[B3LYP] rock-salt RbCl [Fm-3m, #225]: computed least direct gap = 6.33 eV [experiment: band gap = 8.2 eV (NaCl type)]
[AM05] vysotskite (PdS) [P42/m, #84]: computed band gap = 0.00 eV [experiment: band gap = 1.6 eV (approximate, n-type)]
[HSE06+D3] CdGeP2 chalcopyrite: static permittivity = 11.7 [experiment: static permittivity = 12.02 (chalcopyrite)]
[PBE+U] tetragonal BaWO4: highest phonon at Γ with LO-TO splitting = 902 cm⁻¹
[HSE06] Bi12SiO20 [I23]: computed least direct gap = 3.97 eV
[OFR2] NaSb [P21/c, #14]: volume = 28.5 Å³ per atom [experiment: volume = 29.80 Å³/atom (diffraction)]
[r2SCAN0] MnP-type PtSi: volume = 14.8 Å³ per atom [experiment: volume = 14.95 Å³/atom (diffraction)]
[HSE06] chalcopyrite CuInSe2 [I-42d, #122]: lattice constant a = 5.827 Å, lattice constant c = 11.725 Å [experiment: a = 5.773, c = 11.55 Å (chalcopyrite, 300 K)]
[r2SCAN+D3] Ca2InNbO6 [P21/c, #14]: energy of formation = -2.95 eV per atom
[r2SCAN0] Tl2CeP2S7 [P21/c]: computed least direct gap = 4.20 eV
[PBEsol] cubic BSb: energy of formation = 0.36 eV per atom
[MS2] D024 HfPd3 [P63/mmc, #194]: lattice constant a = 5.585 Å, lattice constant c = 9.162 Å [experiment: a = 5.595, c = 9.192 Å (DO24)]
[r2SCAN+rVV10, corrected for spin-orbit coupling] Na2W2O7 [Cmce, #64]: energy of formation = -2.34 eV per atom [experiment: formation enthalpy = -2485 kJ/mol]
[rev-vdW-DF2] layered LiVO2: energy of formation = -2.41 eV per atom
[PBEsol] Cs2CO3 [P21/c, #14]: energy of formation = -1.81 eV per atom [experiment: formation enthalpy = -1119 kJ/mol (298 K)]
[r²SCAN] SrO2 [I4/mmm]: lattice constant c = 6.679 Å [experiment: c = 6.59 Å (CaC2 type)]
[r2SCAN+D3] Na3Li(SO4)2·6H2O [R3c, #161]: energy of formation = -1.49 eV per atom
[r2SCAN+rVV10] NaV2O5 [Pmmn, #59]: lattice constant a = 3.590 Å, lattice constant b = 11.222 Å, lattice constant c = 4.666 Å [experiment: a = 11.316, b = 3.611, c = 4.797 Å (alpha' high-temperature orthorhombic, 300 K, X-ray diffraction, on the paper's own axes)]
[SCAN] ZrSiS [P4/nmm, #129]: energy of formation = -1.35 eV per atom
[PBEsol] cubic SrF2: longitudinal speed of sound = 5.22 km/s, transverse speed of sound = 2.81 km/s, Debye temperature = 372 K [experiment: longitudinal speed of sound = 5.21 km/s (fluorite, polycrystal), transverse speed of sound = 2.852 km/s (260 K, Hill average of single-crystal elastic constants), Debye temperature = 380 K]
[LAK] Pd2In3 [P-3m1, #164]: energy of formation = -0.50 eV per atom [experiment: formation enthalpy = -285 kJ/mol (300 K, high-temperature direct drop calorimetry)]
[SCAN] skutterudite RhSb3: volume = 24.8 Å³ per atom [experiment: volume = 24.59 Å³/atom (diffraction)]
[r2SCAN+rVV10] zircon-type TmPO4 (remark: without LO-TO splitting): top optical phonon = 1075 cm⁻¹ [experiment: highest zone-centre phonon = 1061 cm⁻¹ (295 K, micro-Raman)]
[r²SCAN] CdCl2-type NiCl2 [R-3m, #166] (remark: in its own antiferromagnetic order): net moment = 0.00 μB per atom
[r2SCANh] δ-TiH2 [Fm-3m, #225]: lattice constant a = 4.391 Å [experiment: a = 4.475 Å (cubic, 300 K)]
[RPBE] α-CdSO4 [Pmn21, #31]: volume = 14.0 Å³ per atom [experiment: volume = 12.12 Å³/atom (diffraction)]
[PBEsol] face-centered tetragonal In: elastic constant C33 = 52.7 GPa, elastic constant C44 = 6.1 GPa, elastic constant C66 = 6.7 GPa [experiment: C33 = 44.4 GPa (single crystal, 293 K), C44 = 6.55 GPa (single crystal, 293 K), C66 = 12 GPa (tetragonal, In type)]
[B3LYP] zinc-blende GaN [F-43m, #216]: computed band gap = 3.22 eV [experiment: band gap = 3.27 eV (zincblende, direct)]
[PBEsol] β-NaFeO2: volume = 13.3 Å³ per atom [experiment: volume = 13.60 Å³/atom (diffraction)]
[optB88-vdW] Mn3Ta2O8 [I41/a]: energy of formation = -2.41 eV per atom
[vdW-DF3-opt2] GdScS3 [Pnma, #62]: lattice constant a = 7.047 Å, lattice constant b = 9.432 Å, lattice constant c = 6.346 Å [experiment: a = 7.036, b = 9.457, c = 6.383 Å (diffraction, on the paper's own axes)]
[r2SCAN0] phase II CsNO3: computed band gap = 6.79 eV